DFT results

SrCaZr2O6 in I-42m
functional: PBEsol
energy of mixing ΔE_mix (reference states: SrZrO3 and CaZrO3, both in space group I4/mcm): -0.940 meV atom⁻¹

PtCu6Zn in P4/mmm, Sn substituting for Zn, 1 in 4
functional: HISS
density of states N(E) averaged over approximately E_F ± 0.4 eV: 0.209 states/eV per atom

NaHgSe in C2/m, (010) surface, 8.0 Å film
functional: HSE12
remark: doubtful: it includes the strain energy of another functional's geometry
surface energy per unit area: 0.19 J m-2

HfZrS2Se2 in P21/m
functional: optB88-vdW
computed largest gap near E_F: 0.682 eV
computed HOMO-LUMO gap: 0.682 eV

CdZn4S2Te3 in Cm, (010) surface, 4.2 Å film
functional: PBEsol
surface energy per unit area: 0.28 J m-2

MgHg3ZnTe5 in R3m, (11-20) surface, 4.5 Å film
functional: HSE06
mean NN distance: 2.699 angstrom
separation of the film's two opposite outermost atomic planes: 2.877 angstrom
shortest interatomic contact: 2.583 angstrom

alpha-NiMoO4 in C2/m
functional: r²SCAN+rVV10
largest local magnetic moment (spin contribution): 1.656 Bohr magnetons
measured: ordered moment = 1.45 μB (for Ni, 1.5 K, neutron powder diffraction)

Sr8Sb5S in I-4
functional: PBEsol
density of states N(E) averaged over approximately E_F ± 0.4 eV: 0.525 states/eV per atom

Ca2AgN in Cmcm
functional: MS0
remark: doubtful: it includes the strain energy of another functional's geometry
ΔE_f: -0.60 eV atom⁻¹

stannite Cu2HgSnS4, As-on-Hg substitution (As_{Hg}), 1 in 4
functional: r2SCAN
lattice parameter a: 5.646 angstrom
c: 10.75 angstrom
average distance from the impurity site to the 4 nearest atoms: 2.513 angstrom
ΔV_atom/V_atom: 0.420 %

stannite Cu2CoSnSe4, Ge-on-Sn substitution (Ge_{Sn}), 1 in 4
functional: r²SCAN+rVV10
energy of substitution: 0.36 eV

Ba2Pd2SeS3 in Pm
functional: PET-OMat-S+D3(BJ) (machine-learned potential)
Hill shear modulus: 20.43 GPa
Young's modulus (Voigt–Reuss–Hill average): 53.15 GPa
highest Gamma-point phonon wavenumber of the calculated cell: 320.7 cm-1
energy of mixing ΔE_mix (reference states: BaPdS2 and BaPdSe2, both in space group Cmcm): 5.725 meV atom⁻¹
Hill-averaged Poisson ratio: 0.301
polycrystalline longitudinal elastic wave velocity v_l: 3.669 km s⁻¹